DFT results

DFT-PBEsol predicts that SnGeC6 in P-42m (remark: without LO-TO splitting) has a maximum zone-center phonon frequency (no LO-TO splitting) of 981 cm-1. PET-OMAD-S (machine-learned potential) predicts that hexagonal Na3Sb (-0.8% (0001) biaxial strain) (remark: without LO-TO splitting) has a maximum zone-center phonon frequency (no LO-TO splitting) of 198 cm-1. PET-OMAD-S (machine-learned potential) predicts that In3PAs2 in Imm2 (remark: without LO-TO splitting) has a maximum zone-center phonon frequency (no LO-TO splitting) of 309 cm-1. DFT-r2SCAN gives YTaO4 in P-4m2, no. 115 (remark: without LO-TO splitting) a maximum zone-center phonon frequency (no LO-TO splitting) of 677 cm-1. When YTaO4 (C2/c) is measured, the highest zone-centre phonon is 825 cm⁻¹ (powder, Raman at room temperature). DFT-PBEsol predicts that TaP in I41md (-0.8% uniaxial strain along [100]) (remark: without LO-TO splitting) has a maximum zone-center phonon frequency (no LO-TO splitting) of 410 cm-1. In the lab, unstrained TaP (I41md) shows a highest zone-centre phonon of 411 cm⁻¹ (single crystal, Raman at room temperature). DFT-PBEsol predicts that ordered Sn0.75Si0.25O2 in Immm, no. 71 (remark: without LO-TO splitting) has a maximum zone-center phonon frequency (no LO-TO splitting) of 797 cm-1. DFT-PBE gives zinc-blende AlAs in F-43m (-0.75% biaxial strain in the (001) plane) (remark: without LO-TO splitting) a maximum zone-center phonon frequency (no LO-TO splitting) of 350 cm-1. In experiments on unstrained AlAs (zinc blende, F-43m), the highest zone-centre phonon is 363 cm⁻¹ (Raman). SevenNet-l3i5 (machine-learned potential) predicts that ordered Hg0.5Zn0.5Se0.5Te0.5 in P3m1, no. 156 (using the CdZnSeTe cell parameters) (remark: without LO-TO splitting) has a maximum zone-center phonon frequency (no LO-TO splitting) of 168 cm-1. DFT-PBE gives rocksalt LaSb in Fm-3m, no. 225 (+1% (001) biaxial strain) (remark: without LO-TO splitting) a maximum zone-center phonon frequency (no LO-TO splitting) of 121 cm-1. MACE-MPA-0 (machine-learned potential) predicts that NiPt in Pm-3m (on the lattice of NiHg) (remark: without LO-TO splitting) has a maximum zone-center phonon frequency (no LO-TO splitting) of 120 cm-1. SevenNet-l3i5 (machine-learned potential) gives SrC2N2O2 in C2/c, no. 15 (remark: without LO-TO splitting) a maximum zone-center phonon frequency (no LO-TO splitting) of 2236 cm-1. DFT-r2SCAN gives ordered Ga0.25Al0.75N in P-4m2, no. 115 (-1.2% (110) biaxial strain) (remark: without LO-TO splitting) a maximum zone-center phonon frequency (no LO-TO splitting) of 845 cm-1. PBE+D3 predicts that zincblende SiC (ε_biax = -3% in the (001) plane, all other strains zero) (remark: without LO-TO splitting) has a maximum zone-center phonon frequency (no LO-TO splitting) of 845 cm-1. In experiments on unstrained SiC (3C (zinc blende), F-43m), the highest zone-centre phonon is 797.5 cm⁻¹ (292 K, FTIR reflectance). DFT-PBE gives rock-salt ZrN in Fm-3m (+1.5% biaxial strain in the (001) plane) (remark: without LO-TO splitting) a maximum zone-center phonon frequency (no LO-TO splitting) of 489 cm-1. PET-OMAD-S (machine-learned potential) predicts that YScAl2P4 in R-3m, no. 166 (remark: without LO-TO splitting) has a maximum zone-center phonon frequency (no LO-TO splitting) of 359 cm-1. PET-OMat-S (machine-learned potential) gives ordered In0.2Ga0.8As in R3m, no. 160 (remark: without LO-TO splitting) a maximum zone-center phonon frequency (no LO-TO splitting) of 255 cm-1. DFT-PBE predicts that GaAl2B2N5 in R3m, no. 160 (remark: without LO-TO splitting) has a maximum zone-center phonon frequency (no LO-TO splitting) of 1132 cm-1. DFT-PBEsol predicts that ordered Ta0.5Nb0.5Mo in P2/m, no. 10 (remark: without LO-TO splitting) has a maximum zone-center phonon frequency (no LO-TO splitting) of 242 cm-1. PET-OMAD-S (machine-learned potential) gives KSnSb in P63mc (remark: without LO-TO splitting) a maximum zone-center phonon frequency (no LO-TO splitting) of 169 cm-1. SevenNet-0 (machine-learned potential) gives Ni3Cu3Sn2 in Pmm2, no. 25 (remark: without LO-TO splitting) a maximum zone-center phonon frequency (no LO-TO splitting) of 216 cm-1. SevenNet-l3i5 (machine-learned potential) gives Fe5NiO8 in F-43m (remark: without LO-TO splitting) a maximum zone-center phonon frequency (no LO-TO splitting) of 608 cm-1. rigid-ion Morse (force field) gives Zr3GeO8 in Pmm2, no. 25 (remark: doubtful: it relaxed to a cell whose proportions differ from the given one's by over 8%; without LO-TO splitting) a maximum zone-center phonon frequency (no LO-TO splitting) of 1085 cm-1. PET-OMat-S (machine-learned potential) gives Ba2PCl in R-3m, no. 166 (uniaxially strained by +1.5% along [1-100]) (remark: without LO-TO splitting) a maximum zone-center phonon frequency (no LO-TO splitting) of 215 cm-1. DFT-PBE predicts that BaCdF4 in R-3m (remark: without LO-TO splitting) has a maximum zone-center phonon frequency (no LO-TO splitting) of 320 cm-1. PET-OMat-S (machine-learned potential) gives thortveitite-type In2Ge2O7 in C2/m (+0.5% uniaxial strain along [001]) (remark: without LO-TO splitting) a maximum zone-center phonon frequency (no LO-TO splitting) of 951 cm-1. DFT (LDA) predicts that ZnSiN2 in R3m, no. 160 (remark: without LO-TO splitting) has a maximum zone-center phonon frequency (no LO-TO splitting) of 1023 cm-1. DFT-PBEsol gives ordered Mg0.5Zn0.5Se0.5Te0.5 in R3m, no. 160 (remark: without LO-TO splitting) a maximum zone-center phonon frequency (no LO-TO splitting) of 272 cm-1. DFT-PBEsol predicts that a 2D sheet of CuTe (biaxial strain ε∥ = +0.5%) (remark: without LO-TO splitting) has a maximum zone-center phonon frequency (no LO-TO splitting) of 215 cm-1. rev-vdW-DF2 gives ordered Cd0.5Zn0.5Se in P-4m2, no. 115 (remark: without LO-TO splitting) a maximum zone-center phonon frequency (no LO-TO splitting) of 182 cm-1. EAM (force field) predicts that TiWPtCu in P4mm, no. 99 (remark: doubtful: it relaxed to a cell whose proportions differ from the given one's by over 8%; without LO-TO splitting) has a maximum zone-center phonon frequency (no LO-TO splitting) of 253 cm-1. DFT-PBE predicts that wurtzite ZnSe in P6_3mc, no. 186 (+2% (0001) biaxial strain) (remark: without LO-TO splitting) has a maximum zone-center phonon frequency (no LO-TO splitting) of 202 cm-1. Experimentally, unstrained ZnSe (zinc blende, F-43m) has a highest zone-centre phonon of 205 cm⁻¹ (powder, 300 K, Raman scattering). MACE-MPA-0 (machine-learned potential) predicts that RuIr2Co in C2/m, no. 12 (remark: without LO-TO splitting) has a maximum zone-center phonon frequency (no LO-TO splitting) of 199 cm-1.